CoSe, two-dimensional structure, bilayer, one layer rotated by 180°, Se directly above Se by DFT-r2SCAN => work function 4.49 eV
Sc₆AsPS₄ (space group Pmmn), superlattice with a 2 + 2 repeat by PET-OMat-S (machine-learned potential) => formation energy -1.76 eV per atom
ZnPbSeTe, two-dimensional structure, 2L, θ = 180°, Se-over-hollow registry by r²SCAN+D3(BJ) (remark: doubtful) => ionization potential 5.58 eV
Ca2LaScCu2Se6 (space group P-1), 2 + 2 superlattice by DFT-HSE06 => density 4.940 g/cm³, mean distance to the nearest neighbour 2.673 Å, lattice constant a 8.038 Å, lattice constant b 8.318 Å, lattice constant c 8.896 Å, mean distance from Sc to its 6 nearest neighbours 2.764 Å
Zn₂Au₂CaSr (space group Pmc2₁), superlattice with a 1 + 1 repeat by DFT-r2SCAN => volume 22.4 Å³ per atom
CoPdB2 (space group P21/c), 2 + 2 superlattice by DFT-r2SCAN => bulk modulus 257 GPa
AlFe₃SiGe (space group P4/mmm), superlattice with a 1 + 1 repeat by DFT (LDA) => density of states within about 0.4 eV of the Fermi level 0.677 states/eV per atom
L10 NiFe (space group P4/mmm) by DFT-HSE06 => volume 11.6 Å³ per atom [experiment: volume = 11.49 Å³/atom (diffraction)]
CuPN2 (space group I-42d) by DFT (LDA) => mean electron effective mass 0.42 electron masses
SnPbSe₂, two-dimensional structure by DFT (LDA) (remark: doubtful: it includes the strain energy of another functional's geometry) => formation energy -0.22 eV per atom
ScLuH₂Br₄ (space group P-6m2), superlattice with a 1 + 1 repeat by r²SCAN+D3(BJ) => volume 20.1 Å³ per atom
ZrHfO₄ (space group Pm), superlattice with a 3 + 3 repeat by DFT-PBEsol (remark: doubtful) => hole mass (harmonic mean over directions) 3.070 m_e
ScAuCd (space group P4/mmm) by DFT-PBEsol => density of states within about 0.4 eV of the Fermi level 0.531 states/eV per atom
Ti3Pt (space group Pm-3n) by DFT-r2SCAN => formation energy -0.70 eV per atom
CdCoAuTa (space group I-4m2) by DFT-r2SCAN => reflectance at 589 nm 51.11 %, refractive index at 589 nm 3.502, extinction coefficient at 589 nm 2.895, refractive index at 193 nm 1.847, extinction coefficient at 193 nm 1.958
KO (space group Cmce) by PBE0 => theoretical band gap 4.88 eV
K₂CAs₂ (space group C2/m) by DFT-HSE06 => volume 32.2 Å³ per atom
SnTe (space group P6₃/mmc) by DFT-PBEsol => density of states within about 0.4 eV of the Fermi level 0.237 states/eV per atom
AlMgZn₂Y₄ (space group P4/mmm), superlattice with a 1 + 1 repeat by DFT-HSE06 => density of states within about 0.4 eV of the Fermi level 0.550 states/eV per atom
rutile-type WO₂ by DFT-r2SCAN => volume 11.1 Å³ per atom [experiment: WO2 (P21/c): volume = 11.09 Å³/atom (diffraction)]
Co₃Ir₂ (space group I4/mmm) by DFT-PBEsol => volume 11.9 Å³ per atom
Rb2AgAuC4 (space group P-4m2), 2 + 2 superlattice by DFT-HSE06 => theoretical band gap 3.34 eV
Ag₄Si₂TeSSe₄ (space group Cm), superlattice with a 1 + 1 repeat by mBEEF => median energy of the optical transitions 4.917 eV
YZnAsO (space group P4/nmm) by HSE06+BSE => median energy of the optical transitions 4.222 eV